Simulation summary

Crystal  Symmetry  Case  Method  Volume [Å³ per atom]  lab value
Sn2SiC  P3m1  -  optPBE-vdW  20.2  -
Nd2Ni2GeSi  P-6m2  -  DFT (PBEsol)  18.7  -
BaLuPd2Ga2  P-3m1  -  SCAN+rVV10  22.2  -
Fe2Zn2OTe3  C222  -  PET-OMat-S (machine-learned potential)  22.9  -
ScIrCu6  Fm-3m  -  r2SCAN meta-GGA  12.9  -
Mg3BN3  P4/mmm  at p = 4 GPa  MS-PBEl  10.5  Mg3BN3 (P63/mmc) at ambient pressure: volume = 12.46 Å³/atom (diffraction)
Ti6AgIn  Pm-3  -  SevenNet-l3i5 (machine-learned potential)  17.5  -
Ti2TaMoNb2C6  C2  biaxial ε∥ = -0.5%, (001) plane  DFT (PBEsol)  10.4  -
CdZn2S3  Imm2  -  DFT-LDA  20.4  -
Mg3Zn3Y4Mn2  I4/mmm  -  HSE06 hybrid DFT  22.6  -
Al4PAs2Sb  Pmm2  -  PET-OMAD-S (machine-learned potential)  23.6  -
SrZrO3  R-3  -  PET-OMat-S (machine-learned potential)  15.3  SrZrO3 (Pnma): volume = 13.79 Å³/atom (diffraction)